DFT results

CuAl2Se3Cl (space group Cm); SevenNet-0 (machine-learned potential); cell volume per atom: 24.7 Å³ per atom
Si2C (space group I-4m2); GFN1-xTB (tight binding); cell volume per atom: 14.3 Å³ per atom
TiRuIrIn (space group F-43m); DFT-LDA; cell volume per atom: 14.9 Å³ per atom
LaAg4Al2 (space group I4/mmm); HSE; cell volume per atom: 19.5 Å³ per atom
MoN (space group P6_3/mmc), +1.2% biaxial strain in the (11-20) plane; HSE; cell volume per atom: 9.9 Å³ per atom [measured: unstrained MoN (P63mc): volume = 10.01 Å³/atom (diffraction)]
Nb11Ni (space group Immm); r²SCAN; cell volume per atom: 17.4 Å³ per atom
CdMg2S2Se (space group R3m), at 2 GPa; HISS; cell volume per atom: 23.7 Å³ per atom
ZrVRu2 (space group P4/mmm); r²SCAN; cell volume per atom: 15.3 Å³ per atom